DFT results

Task: estimate the r2SCAN+rVV10 result for Be4Ni2MnTi in No. 139.
Answer: formation energy per atom -0.28 eV/atom

Task: estimate the r2SCAN result for Li3Sr3W2N7 in R-3m.
Answer: formation energy per atom -0.80 eV/atom

Task: estimate the r2SCAN+rVV10 result for La6Sn3Br2Cl4 in P3m1.
Answer: formation energy per atom -1.85 eV/atom

Q: What does r2SCAN give for CoFeCrGe in No. 119?
A: The formation energy per atom is 0.05 eV/atom.

Task: estimate the r2SCAN+U result for WPbCa2O6 in No. 15.
Answer: formation energy per atom -2.55 eV/atom

Task: estimate the r2SCAN+U result for CrRbCl3 in No. 152.
Answer: formation energy per atom -1.74 eV/atom

Q: What does r2SCAN+U give for FeRb2O3 in No. 11?
A: The formation energy per atom is -1.53 eV/atom.

Q: What does r2SCAN+rVV10 give for AgK2BSe4 in No. 2?
A: The formation energy per atom is -0.66 eV/atom.

Q: What does PBE give for delafossite CuEuO2?
A: The formation energy per atom is -2.00 eV/atom.

Task: estimate the r2SCAN result for Aurivillius-phase Ta2Bi2BaO9 in No. 139.
Answer: formation energy per atom -2.56 eV/atom

Q: What does r2SCAN+U give for FeF2 in No. 12?
A: The formation energy per atom is -2.49 eV/atom.
When FeF2 (P42/mnm) is measured, the formation enthalpy is -703 kJ/mol (298 K).

Q: What does PBE+U give for VFeO4 in No. 113?
A: The formation energy per atom is -1.97 eV/atom.
In experiments on VFeO4 (P-1), the formation enthalpy is -277.72 kcal/mol, or -2.0072 eV/atom (298 K).

Q: What does r2SCAN give for Sn2Ni2VSc in No. 115?
A: The formation energy per atom is -0.45 eV/atom.

Task: estimate the PBE result for LaMn2Ge2 in I4/mmm.
Answer: formation energy per atom -0.46 eV/atom

Task: estimate the optB86b-vdW result for YKF4 in No. 141.
Answer: formation energy per atom -3.84 eV/atom

Task: estimate the PBEsol result for CsC2N3 in No. 1.
Answer: formation energy per atom -0.24 eV/atom

Task: estimate the PBE result for IrIn7SiO8 in No. 216.
Answer: formation energy per atom -1.48 eV/atom

Q: What does r2SCAN give for Rh5CoMg2B2 in No. 127?
A: The formation energy per atom is -0.51 eV/atom.

Task: estimate the r2SCAN+U result for Li2Ni3O6 in P-1.
Answer: formation energy per atom -1.30 eV/atom

Task: estimate the BEEF-vdW result for gamma′-AlNi3.
Answer: formation energy per atom -0.42 eV/atom
Measurements on it find a formation enthalpy of -160 kJ/mol (give or take 0.017, at room temperature, by solution calorimetry).

Task: estimate the r2SCAN+rVV10 result for AlFe2Mn4Si in No. 115.
Answer: formation energy per atom -0.21 eV/atom

Q: What does r2SCAN give for GaBa2AgO4 in No. 123?
A: The formation energy per atom is -2.14 eV/atom.

Q: What does r2SCAN+rVV10 give for CuSr2O2F2 in No. 139?
A: The formation energy per atom is -2.95 eV/atom.

Q: What does r2SCAN+rVV10 give for ordered Mg0.25Zn0.75Te in No. 121?
A: The formation energy per atom is -0.64 eV/atom.

Q: What does PBE give for BaAgTeF in No. 129?
A: The formation energy per atom is -1.98 eV/atom.

Task: estimate the PBE result for BaB5C in P4mm.
Answer: formation energy per atom -0.25 eV/atom

Q: What does PBE give for NiTlF3 in No. 194?
A: The formation energy per atom is -1.72 eV/atom.

Q: What does r2SCAN+rVV10 give for VOF in No. 29?
A: The formation energy per atom is -2.98 eV/atom.

Task: estimate the r2SCAN result for Ca2GeSiN4 in No. 7.
Answer: formation energy per atom -1.10 eV/atom

Task: estimate the r2SCAN+U+rVV10 result for NaCrPO4 in I-4.
Answer: formation energy per atom -2.27 eV/atom

Q: What does r2SCAN give for MnNa2TeO6 in No. 146?
A: The formation energy per atom is -1.75 eV/atom.

Q: What does r2SCAN+U+rVV10 give for FeRbCl4 in No. 9?
A: The formation energy per atom is -1.47 eV/atom.